crystal  space group  experiment  method  volume [Å³ per atom]
Cl7Co2W  P2/c  -  r2SCAN+U+rVV10  26.2
Sr2CoRuO6  P1  -  r²SCAN  12.3
Br4Hg3Zn  P-1  -  r2SCAN+D4  29.9
Ag2K4O  I4/mmm  -  r²SCAN  34.0
Ba2MnO3  P-1  Ba2MnO3 (Cc): volume 17.88 Å³/atom (diffraction)  r2SCAN+U  18.0
BRu3Ta  Pm-3m  -  r²SCAN  13.2
Ba2LaRbTe4  P2_1/m  -  r2SCAN+rVV10  41.9
NpRu2Si2  I4/mmm  volume 16.33 Å³/atom (diffraction)  r²SCAN  16.8